wurtzite AlSb | r²SCAN+D3(BJ) (remark: doubtful: it includes the strain energy of another functional's geometry) | E − E_ZB: 8.42 meV per atom
low quartz (SiO2) | HSE06@PBE | calculated band gap E_g: 7.54 eV [observed: band gap = 9.0 eV (quartz, approximate)]
Ge2Sc2O5 (P-3m1, #164) | rev-vdW-DF2 | conduction-band effective mass: 0.63 m₀
K2MnSi3O9 (R3, #146) | r²SCAN | net magnetization: 0.20 μB/atom
Pb5STe4 (R3m, #160) | GGA-PBEsol | calculated minimum vertical band gap: 0.765 eV
WMoO2S2 (P-6m2, #187) | PBE+D3(BJ) | density of states within about 0.2 eV of the Fermi energy: 0.113 states/eV per atom | Voigt–Reuss–Hill shear modulus: 47.39 GPa | VRH Young's modulus: 118.5 GPa | c11: 342.1 GPa | c12: 83.32 GPa | c13: 13.41 GPa
WTaO4 (Pmn21, #31), external pressure of 12 GPa | GGA-PBEsol | density of states within about 0.4 eV of the Fermi energy: 0.209 states/eV per atom | H − H(I-4m2): 0.890 meV per atom
wurtzite InP, +4.5% axial strain along [0001] at fixed cross-section | GFN1-xTB (tight binding) (remark: without LO-TO splitting) | ω_max(Γ): 315 cm^-1 [observed: unstrained InP (zinc blende, F-43m): highest zone-centre phonon = 305 cm⁻¹ (single crystal, 300 K, Raman scattering)]
TaWSi4 (C2/m, #12) | PBE+SOC | density of states within about 0.2 eV of the Fermi energy: 0.242 states/eV per atom
Na (C2/m, #12) | MACE-MPA-0 (machine-learned potential) | average volume per atom: 36.5 Å^3/atom [observed: Na (Im-3m): volume = 39.49 Å³/atom (293 K, diffraction)]
Mn2NiCo (Pmm2) | GGA-PBE | density: 8.935 g/cc | ⟨d_NN⟩: 2.434 Å | lattice constant a: 2.474 Å | cell parameter along the b axis: 3.937 Å | c-axis lattice parameter: 4.340 Å | average nearest-neighbor distance at the 12-coordinate Ni site: 2.462 Å
MgCo6P4 (P-6m2, #187) | LAK | density of states within about 0.4 eV of the Fermi energy: 0.569 states/eV per atom
SnCSi2O8 (Cmmm, #65) | r²SCAN | E_f: -1.51 eV/atom
Ta2Zr3MoC6 (P3m1) | PET-OMAD-S (machine-learned potential) | c44: 196.2 GPa
Nb2Ru3 (R-3m) | GGA-PBE | E_f: 0.10 eV/atom
GaB3N2P2 (P3m1, #156) | rev-vdW-DF2 | E_f: 0.11 eV/atom
Hf2Ti2S4TeSe3, 2D sheet | rSCAN (remark: doubtful) | CBM depth below vacuum: 5.49 eV
In3GaTe4 (I422, #97) | MACE-MPA-0 (machine-learned potential) | average volume per atom: 32.5 Å^3/atom
CrTiTaN3 (P-3m1, #164) | LAK | density of states within about 0.4 eV of the Fermi energy: 0.372 states/eV per atom | DOS spin polarization near E_F: -13.03 % | max. atomic spin moment m_s: 2.491 μB
Al2SiO5 (Pnnm), +4.5% uniaxial strain along [001] | MACE-MPA-0+D3(BJ) (machine-learned potential) | average volume per atom: 11.0 Å^3/atom [observed: unstrained Al2SiO5 (Pnnm): volume = 10.70 Å³/atom (298 K, diffraction)]
Al3As2Sb (Imm2, #44), uniaxial strain ∥ [010]: +2% | GGA-PBE | calculated minimum vertical band gap: 1.032 eV
AgInCr4Se8 (F-43m, #216), (111) biaxial strain, ε = -0.75% | GGA-PBEsol | net magnetization: 0.85 μB/atom
Co4GeSi3 (R3), +1.5% uniaxial strain along [0001] | DFT-LDA | average volume per atom: 10.8 Å^3/atom
WNbCrN3 (R32) | DFT-LDA (remark: doubtful) | E_f: -0.97 eV/atom
tetragonal FeSe | DFT-LDA (remark: not the ground state; doubtful) | E_f: -0.40 eV/atom [observed: formation enthalpy = -75.3 kJ/mol (298 K)]
Cd3Zn3SSe5 (P3m1, #156) | GGA-PBE (remark: without LO-TO splitting) | ω_max(Γ): 298 cm^-1
Mn3ZnN (Pm-3m, #221) | MACE-MPA-0 (machine-learned potential) (remark: not the ground state) | average volume per atom: 11.1 Å^3/atom [observed: volume = 11.88 Å³/atom (diffraction)]
Sr2ZrTiO6 (Amm2) | GGA-PBE | conduction-band effective mass: 0.69 m₀
Mg2ZnO3 (Immm, #71), (001) biaxial strain, ε = +1.5% | GGA-PBEsol | strain energy: 4.383 meV per atom | mean in-plane stress (negative in compression): 5.137 GPa
SiGe (Pmma, #51) | GW (G₀W₀@PBE) | calculated band gap E_g: 0.79 eV [observed: Si0.5Ge0.5 (alloy, amorphous): optical gap = 1.45 eV (film, hydrogenated a-Si,Ge:H, about 50 at.% Ge, glow discharge, Tauc plot)]
Sn3Ge2 (P4/mbm, #127), uniaxial strain ∥ [110]: -0.5% | revTPSS | average volume per atom: 23.1 Å^3/atom
rock-salt GaAs (Fm-3m, #225) | rSCAN | average volume per atom: 18.9 Å^3/atom [observed: GaAs (F-43m): volume = 22.59 Å³/atom (diffraction)]